Calculated properties

| Formula | Symmetry | Case | Functional | Remark | Result | experimental value |
|---|---|---|---|---|---|---|
| InGa3Te2SeS | Cm | - | MACE-MPA-0+D3(BJ) (machine-learned potential) | - | formation energy from the elements -0.42 eV atom⁻¹ | - |
| Janus SnSSe | P3m1 | - | PBE+D3 | doubtful: it includes the strain energy of another functional's geometry | formation energy from the elements -0.44 eV atom⁻¹ | - |
| In2AlGaO6 | P-6m2 | neutral In-site vacancy (VIn), 30-atom host supercell | DFT-PBEsol | - | total spin moment per cell 2.998 μ_B; maximum site-projected spin moment 0.295 μ_B | - |
| GaAl4As2P3 | P1 | - | DFT-PBEsol | - | average nearest-neighbor distance around P (CN = 4) 2.372 Å | - |
| NbMo5 | Cmmm | - | PET-MAD-S 1.6 (machine-learned potential) | - | formation energy from the elements -0.02 eV atom⁻¹ | - |
| SiGe3O8 | P3m1 | - | DFT-PBE | - | formation energy from the elements -1.72 eV atom⁻¹ | - |
| (11-20)-oriented zinc germanium nitride surface | R3m | film thickness 9.6 Å | DFT-PBEsol | - | γ_surf 1.28 J/m2 | - |
| RuCoPd2Si8 | R-3m | - | PET-OMat-S (machine-learned potential) | - | C44 45.52 GPa; highest Γ-point phonon frequency of the simulation cell 357.0 cm⁻¹ | - |
| (11-20)-oriented Ge6SiC surface | P3m1 | film thickness 9.5 Å | DFT (LDA) | doubtful: the gap is so narrow that the bands may be crossed or inverted | computed band gap E_g 0.02 eV | - |
| (11-20)-oriented Zn5Se4Te surface | R3m | film thickness 8.0 Å | SCAN | doubtful: it includes the strain energy of another functional's geometry | γ_surf 0.36 J/m2 | - |
| (110)-oriented tungsten phosphide surface | I41md | film thickness 6.8 Å | DFT-PBEsol | - | mean distance to the closest neighbouring atom 2.355 Å; film thickness (nucleus to nucleus) 5.788 Å; minimum atomic pair distance r_min 2.280 Å | - |
| normal spinel Zn2SnO4 | Fd-3m | N substituting for O, 12.5% N | DFT-PBE | - | total spin moment per cell 1 μ_B; maximum site-projected spin moment 0.448 μ_B | - |
| TaMoSe4 | P-6m2 | Cl substituting for Se (next to 3 Ta), 1 in 16 | vdW-DF2 | - | density of states within about 0.4 eV of the Fermi energy 0.255 states/eV per atom | - |
| (11-20)-oriented ZrNbCN surface | R3m | film thickness 6.4 Å | DFT-PBEsol | - | density of states within about 0.2 eV of the Fermi energy 0.408 states/eV per atom | - |
| ScAgGe | P-62m | - | DFT (r2SCAN) | - | computed band gap E_g 0.00 eV | - |
| Ti2NbN3 | Immm | (010) surface, 8.6 Å film | DFT-PBE | - | γ_surf 1.27 J/m2 | - |
| TiIrSi2 | Pmc21 | (010) surface, 4.6 Å film | optB88-vdW | - | computed band gap E_g 0.00 eV | - |
| (110)-oriented TiWGe2Si2 surface | F222 | film thickness 4.1 Å | DFT-PBE | - | density of states within about 0.2 eV of the Fermi energy 0.548 states/eV per atom | - |
| MgZn2O3 | Cmc21 | (100) surface, 14.6 Å film | WC | - | valence band maximum below the vacuum level 6.39 eV | - |
| titanium disulfide | P-3m1 | neutral O interstitial (O_i), 27-atom host supercell | DFT (LDA) | - | density of states within about 0.4 eV of the Fermi energy 0.196 states/eV per atom | - |
| (10-10)-oriented Pb5Sb surface | R32 | film thickness 6.9 Å | DFT (LDA) | - | computed band gap E_g 0.00 eV | - |
| nickel diarsenide | - | slab model of the (001) surface, thickness ≈ 9 Å | DFT-PBEsol | - | density of states within about 0.2 eV of the Fermi energy 0.487 states/eV per atom | - |
| lithium gallate | Pna21 | - | DFT (r2SCAN) | - | unit cell dimension a 5.410 Å; cell length b 6.356 Å; length of lattice vector c 5.009 Å; crystal density 4.190 g/cm3; mean distance to the closest neighbouring atom 1.878 Å; minimum atomic pair distance r_min 1.849 Å | a = 5.406, b = 6.38, c = 5.013 Å (beta, orthorhombic, Pna2_1 setting, X-ray powder diffraction, on the paper's own axes), density = 4.19 g/cm³ (orthorhombic, class 2mm) |
| Fe2CoNi | P4/mmm | - | MEAM (force field) | - | Hill-averaged shear modulus G_H 57.42 GPa; Young's modulus (Voigt–Reuss–Hill average) 156.9 GPa; C11 211.6 GPa; C12 191.9 GPa; C13 183.5 GPa; C33 226.4 GPa | - |
| ferroelectric lithium tantalate | - | - | r²SCAN+D3(BJ) | - | volume per atom 10.4 Å³ per atom | volume = 10.57 Å³/atom (293 K, diffraction) |
| (100)-oriented HfSi4C5 surface | I-4 | film thickness 10.6 Å | r²SCANh | doubtful: the step to a band edge, which was taken from another method's bands, may not hold here | computed band gap E_g 0.46 eV | - |
| ErRuNiSi2 | I-4m2 | - | MACE-MPA-0 (machine-learned potential) | - | Hill-averaged shear modulus G_H 68.00 GPa; Young's modulus (Voigt–Reuss–Hill average) 177.0 GPa; C11 219.8 GPa; C12 95.54 GPa; C13 119.2 GPa; C33 235.2 GPa | - |
| SnMgTiTe4 | R3m | sheet, 1 layer | rVV10 | - | density of states within about 0.2 eV of the Fermi energy 0.530 states/eV per atom; spin polarisation of the electronic states near the Fermi level 55.96 %; maximum site-projected spin moment 0.464 μ_B | - |
| 1T-titanium diselenide | - | atomically thin sheet, N = 5 layers | DFT (r2SCAN) | - | density of states within about 0.2 eV of the Fermi energy 0.229 states/eV per atom | - |
| Li4Bi2NbSbO12 | Imm2 | - | r²SCANh | doubtful: it includes the strain energy of another functional's geometry | alloy formation enthalpy from the Amm2 parent compounds Li2BiNbO6 and Li2BiSbO6 0.929 meV per atom | - |
| (11-20)-oriented NiAs-type chromium monotelluride surface | P63/mmc | film thickness 8.1 Å | DFT (LDA) | - | density of states within about 0.4 eV of the Fermi energy 0.779 states/eV per atom; spin polarisation of the electronic states near the Fermi level 28.28 %; maximum site-projected spin moment 3.430 μ_B | - |
| NaLiAl2O4 | C2/m | neutral O-site vacancy (VO) (6-fold site), 32-atom simulation cell, with respect to the elemental phases | DFT-PBE | doubtful: it includes the strain energy of another functional's geometry | formation energy E_f 6.68 eV | - |